Simulation summary

| formula | space group | case | theory | result | experiment |
|---|---|---|---|---|---|
| Mg2ZrMoN4 | P2/m | - | SevenNet-0 (machine-learned potential) | V/N 10.8 Å3/atom | - |
| PbS | Amm2, orthorhombic | (001) in-plane biaxial strain of +1.5% | HSE06 | (001) out-of-plane strain -0.869 % | - |
| InLaNa2Se4 | P2/m, monoclinic | - | HSE06 | calculated bandgap energy 1.37 eV | - |
| Nb2NiO6 | P4_2/mnm, tetragonal | - | HSE06 | V/N 11.2 Å3/atom | Nb2NiO6 (Pbcn): volume 11.09 Å³/atom (diffraction) |